| formula | symmetry | case | experiment | functional | remark | result |
|---|---|---|---|---|---|---|
| monoclinic HfSn3S2Se6 | P2/m | Te replacing S, 1 of 4 replaced | - | HSE06+D3(BJ) | - | theoretical width of the largest electronic gap close to EF 0.229 eV; theoretical highest occupied to lowest unoccupied eigenvalue gap 0.229 eV |
| monoclinic ordered YSc1.5In0.5N3 | C2 | neutral Sc vacancy defect (site 3 of 3), supercell of 36 atoms | - | DFT-HSE06 | - | theoretical width of the largest electronic gap close to EF 2.100 eV; theoretical highest occupied to lowest unoccupied eigenvalue gap 0.000 eV |
| trigonal SrSn2Te3 | P-3m1 | neutral O at an interstitial site, supercell of 24 atoms | - | M06-HF | - | theoretical width of the largest electronic gap close to EF 4.772 eV; theoretical highest occupied to lowest unoccupied eigenvalue gap 4.772 eV |
| triclinic Zn2BiVO6 | P-1 | - | band gap 2.4 eV (powder, diffuse reflectance) | DFT-HSE06 | - | theoretical width of the largest electronic gap close to EF 4.269 eV; theoretical highest occupied to lowest unoccupied eigenvalue gap 4.269 eV |
| orthorhombic ordered Ga0.75Al0.25As0.875Sb0.125 | Pmm2 | Se replacing As (site 3 of 4), 1 of 14 replaced | - | DFT-r2SCAN | - | theoretical width of the largest electronic gap close to EF 0.850 eV; theoretical highest occupied to lowest unoccupied eigenvalue gap 0.000 eV |
| Ca2Bi2O7 | Imma | Ti substituting for Bi (site 2 of 2), 1 in 8 | - | DFT-r2SCAN | doubtful | theoretical width of the largest electronic gap close to EF 1.062 eV |
| monoclinic ordered CuGa0.75Al0.25O2 | P2/m | In replacing Ga (site 2 of 3), 1 of 6 replaced | - | r2SCAN0 | - | theoretical width of the largest electronic gap close to EF 3.755 eV; theoretical highest occupied to lowest unoccupied eigenvalue gap 3.755 eV |
| monoclinic monocalcium aluminate | P21/m | P replacing O (site 2 of 4), with 3.12% phosphorus | - | B3PW91 | doubtful | theoretical width of the largest electronic gap close to EF 2.474 eV |
| Cd2SPo | I-42d | - | - | DFT-HSE06 | - | theoretical width of the largest electronic gap close to EF 0.736 eV; theoretical highest occupied to lowest unoccupied eigenvalue gap 0.736 eV |
| Cu4In3GaO8 | P2/m | Cl substituting for O (site 3 of 4), 1 in 16 | - | r2SCAN+D4 | - | theoretical width of the largest electronic gap close to EF 0.376 eV; theoretical highest occupied to lowest unoccupied eigenvalue gap 0.000 eV |
| tetragonal zirconium dioxide | P42/nmc | Sn replacing Zr, 1 of 16 replaced | undoped ZrO2 (tetragonal, P42/nmc): band gap 5.8 eV | r2SCAN+D3(BJ)-ATM | - | theoretical width of the largest electronic gap close to EF 4.675 eV; theoretical highest occupied to lowest unoccupied eigenvalue gap 4.675 eV |
| RbKLi2Se2 | P4mm | neutral K-on-Rb antisite, 48-atom cell | - | DFT-r2SCAN | - | theoretical width of the largest electronic gap close to EF 3.027 eV; theoretical highest occupied to lowest unoccupied eigenvalue gap 3.027 eV |
| cubic double perovskite Ba2UZnO6 | - | Os replacing U, 1 of 4 replaced | - | DFT-HSE06 | doubtful | theoretical width of the largest electronic gap close to EF 1.411 eV |
| monoclinic calcium metavanadate | C2/m | S replacing O (site 1 of 3), 1 of 36 replaced | - | DFT-PBEsol | - | theoretical width of the largest electronic gap close to EF 2.045 eV; theoretical highest occupied to lowest unoccupied eigenvalue gap 2.045 eV |
| monoclinic Mg3HgZn2S6 | Cm | - | - | DFT-HSE06 | - | theoretical width of the largest electronic gap close to EF 2.799 eV; theoretical highest occupied to lowest unoccupied eigenvalue gap 2.799 eV |
| Ag3In2GaSe6 | C2 | neutral Se vacancy (site 3 of 6), 24-atom cell | - | M05-2X | - | theoretical width of the largest electronic gap close to EF 3.967 eV; theoretical highest occupied to lowest unoccupied eigenvalue gap 3.967 eV |